We ran rVV10 on C6H7NO3 (P21/m) and found that its volume is 9.0 Å³ per atom. When it is measured, the volume is 9.54 Å³/atom (200 K, diffraction).
We ran PBEsol on Nb2Ti3V4 (P-3m1) (biaxially strained by -1% in the (0001) plane) and found that its volume is 15.0 Å³ per atom.